Experiment gives Co6MgP4 (P-6m2) a volume of 11.62 Å³/atom (diffraction). We ran r2SCAN+rVV10 on Co6MgP4 (P-6m2, hexagonal) and found that its volume per atom is 11.0 Å3/atom. When InAg2 (Cm, monoclinic) is calculated with GGA-PBEsol, the formation enthalpy is -0.04 eV per atom.